{"compound": "IrSe2", "space_group": "Pnma", "method": "HSE06 hybrid DFT", "average volume per atom [Å³/atom]": 19.5, "observed": "volume 19.35 Å³/atom (diffraction)"}
{"compound": "Ag3CuS2", "space_group": "I41/amd, No. 141", "method": "DFT (PBE)", "average volume per atom [Å³/atom]": 19.3, "observed": "volume 18.41 Å³/atom (diffraction)"}
{"compound": "half-Heusler LuPtBi", "space_group": "F-43m", "method": "r²SCAN, corrected for spin-orbit coupling", "E_form [eV atom⁻¹]": -1.04}
{"compound": "T′-Nd2CuO4", "space_group": "I4/mmm", "system": "on the r2SCAN+U structure", "method": "LAK", "remark": "4f levels left out", "computed minimum vertical gap between the valence and conduction bands [eV]": 1.21}
{"compound": "CuAu-type IrNb", "method": "BEEF-vdW", "E_form [eV atom⁻¹]": -0.53}
{"compound": "RbSe2Tb", "space_group": "R-3m, No. 166", "method": "revPBE+D3", "cell parameter a [Å]": 4.179, "lattice parameter c [Å]": 23.785, "observed": "a = 4.22, c = 23.631 Å (153 K, diffraction)"}
{"compound": "Td-tungsten ditelluride", "method": "PBE+D3", "magnetic moment per atom [Bohr magnetons per atom]": 0.00}
{"compound": "CsCl-type CdTm", "space_group": "Pm-3m, No. 221", "method": "DFT-LDA", "cell parameter a [Å]": 3.580, "observed": "a = 3.66 Å"}
{"compound": "YIG garnet", "method": "revPBE", "remark": "of the electrons alone, at long wavelengths", "index of refraction (n)": 2.94, "optical birefringence": 0.000, "observed": "refractive index 2.22 (single crystal, at 1153 nm)"}
{"compound": "thallium vanadium sulfide", "space_group": "I-43m, No. 217", "method": "r²SCAN+D4", "cell parameter a [Å]": 7.541, "observed": "a = 7.504 Å (diffraction)"}
{"compound": "body-centered cubic tungsten", "method": "r²SCANh", "average volume per atom [Å³/atom]": 15.8, "observed": "volume 15.85 Å³/atom (diffraction)"}
{"compound": "heazlewoodite (nickel subsulfide)", "method": "DFT (PBE)", "cell parameter a [Å]": 5.730, "lattice parameter c [Å]": 7.125, "observed": "a = 5.746, c = 7.134 Å (heazelwoodite, rhombohedral)"}